1. zinc-blende SnC [F-43m], +1.6% uniaxial strain along [110], other dimensions held: HSE06@PBE calculated band gap 1.40 eV
2. huntite-type B₄LaO₁₂Sc₃, -3% uniaxial strain along [1-100]: HSE06 calculated band gap 6.41 eV
3. AlAs₂In₃P₂ [Pm, no. 6]: PBE+D3 calculated band gap 0.46 eV
4. wurtzite AsIn, +1% biaxial strain in the (11-20) plane, other dimensions held: LDA calculated band gap 0.00 eV [experiment: AsIn (wurtzite, P63mc): band gap = 0.48 eV (nanostructure, 10 K, polarized photocurrent spectroscopy)]
5. beta-Ge₃N₄, started as P63: PBE calculated band gap 2.20 eV
6. tetragonal BaTiO3 [P4mm]: GW (G₀W₀@PBE) calculated band gap 3.32 eV [experiment: band gap = 3.3 eV (n-type)]
7. HfO₆SnSr₂ [P4/mmm, no. 123], started as P4mm: PBE calculated band gap 2.72 eV
8. As₂CoLi₂Mn [P-4m2, no. 115], +2.4% biaxial strain in the (001) plane: PBEsol (remark: doubtful) calculated band gap 0.00 eV